PBEsol gives NiPt5Co2 (space group I4/mmm) a volume of 14 Å³ per atom.
r2SCAN+SOC gives Sr2PdCu (space group R3m) a volume of 32 Å³ per atom.
BLYP gives Cd3ZnS3Te (space group R3m) a volume of 29 Å³ per atom.
rigid-ion Morse (force field) gives orthorhombic Al2ZrO5 (space group Cmcm) ((001) in-plane biaxial strain of +1%) a volume of 11 Å³ per atom.
PBEsol predicts that AuIn2 (space group P4/mmm) has a volume of 23 Å³ per atom. When AuIn2 (Fm-3m) is measured, the volume is 22.91 Å³/atom (diffraction).
LDA gives Ti2AgCu (space group P4mm) a volume of 15 Å³ per atom.
PBEsol predicts that tetragonal YFe2GeSi (space group I4mm) ((001) in-plane biaxial strain of +1.5%) has a volume of 15 Å³ per atom.
r2SCAN predicts that orthorhombic MgCa2Pt2 (space group Immm) has a volume of 22 Å³ per atom.